First-principles data

IrLaZn [P-62m] was studied in SevenNet-0 (machine-learned potential), where its average volume per atom equals 21.1 Å3/atom.
Within WC, Ni8AuPdSn2 [P3m1] is found to have a calculated Eg of 0.00 eV.
Within WC, Mo2Ni [I4/mcm] (+1.6% biaxial strain in the (001) plane) is found to have an average DOS within approximately ±0.2 eV of the Fermi level of 1.073 states/eV per atom.
Within SCAN+rVV10, F6O2SiZn3 [P-3m1] is found to have an average volume per atom of 11.9 Å3/atom.
AlAu4Ca4Cd [Pmmm] was studied in MS-B86bl (remark: doubtful: it includes the strain energy of another functional's geometry), where its E_form equals -0.68 eV/atom.
CTe2 [Pbcn] (-1.2% biaxial strain in the (001) plane) was studied in HSE06+D3, where its calculated minimum direct band gap equals 1.505 eV and its harmonic mean of the directional hole effective masses equals 0.455 m_0.
Within OFR2, CePtSi [I41md] (at 1.5 GPa) is found to have an average volume per atom of 20.1 Å3/atom.
Within DFT (LDA), CCdCr2 [Cm] (spins 120° spiral) is found to have an average DOS within approximately ±0.4 eV of the Fermi level of 0.855 states/eV per atom.
Mg2MnS8Sc3 [R-3m] (at 1 GPa) was studied in DFT-r2SCAN, where its average DOS within approximately ±0.4 eV of the Fermi level equals 0.141 states/eV per atom, its spin polarization near the Fermi level equals 99.96 % and its max. atomic spin moment ms equals 3.740 μB.
Within PET-OMat-S (machine-learned potential), Cu3PSe4 [Pmn21] is found to have an average volume per atom of 21.0 Å3/atom. Experiment gives it a volume of 20.45 Å³/atom (diffraction).
Ca4O5S3Sn2 [Pm] (+1% biaxial strain in the (001) plane) was studied in SCAN+rVV10, where its calculated Eg equals 1.17 eV.
CIn4SSe [Imma] was studied in DFT-r2SCAN, where its average DOS within approximately ±0.4 eV of the Fermi level equals 0.279 states/eV per atom.
Within DFT-PBEsol, Fe4MnNiPd2 [P4/mmm] (+2.4% uniaxial strain along [100]) is found to have a total magnetic moment per atom of 1.93 μ_B/atom.
Within MACE-MPA-0 (machine-learned potential), Cl6CuNiRb2 [P-3m1] is found to have an average volume per atom of 26.3 Å3/atom.
Within SevenNet-0+D3(BJ) (machine-learned potential), Cl4H2Si2 [P21/c] (at 1 GPa) (remark: without LO-TO splitting) is found to have a highest-frequency Γ mode without LO–TO splitting of 2072 1/cm.
Within DFT-r2SCAN, GaSe [I4/mmm] is found to have an E_form of -0.43 eV/atom. Experimentally, GaSe (phase not stated) has a formation enthalpy of -146.4 kJ/mol, or -0.7587 eV/atom (298 K).
Within HSEsol, Cu3TiZr2 [P4/mmm] is found to have an average volume per atom of 16.1 Å3/atom.
Ba2CoSe6Sr [Fm-3m] was studied in DFT-PBEsol, where its average DOS within approximately ±0.2 eV of the Fermi level equals 1.154 states/eV per atom, its spin polarization near the Fermi level equals -30.13 % and its max. atomic spin moment ms equals 0.372 μB.
Within PET-OMat-S (machine-learned potential), Al8AsN2P4Sb [Amm2] (-2.25% uniaxial strain along [001]) is found to have an average volume per atom of 18.7 Å3/atom.
Within TASK, H6MnNaRb [F-43m] (on the lattice of KNaMnH6) (remark: doubtful) is found to have a harmonic mean of the directional hole effective masses of 3.224 m_0.
Within SG4, ordered LaZn3Si0.5Ge0.5 [Amm2] (remark: doubtful: it includes the strain energy of another functional's geometry) is found to have an E_form of -0.50 eV/atom.
Within mBEEF, Hf8Si [I4/mmm] is found to have an E_form of -0.10 eV/atom.
Cr2InO8Sc [P-3m1] was studied in DFT-PBEsol, where its bulk modulus B0 equals 36 GPa.
Within DFT-r2SCAN, PtSTe [F-43m] is found to have a ν (Hill average) of 0.287, an isotropic aggregate VP of 3.287 km s⁻¹, a transverse sound velocity vt of the polycrystalline aggregate of 1.797 km s⁻¹ and an elastic Debye temperature θD of 203.5 K.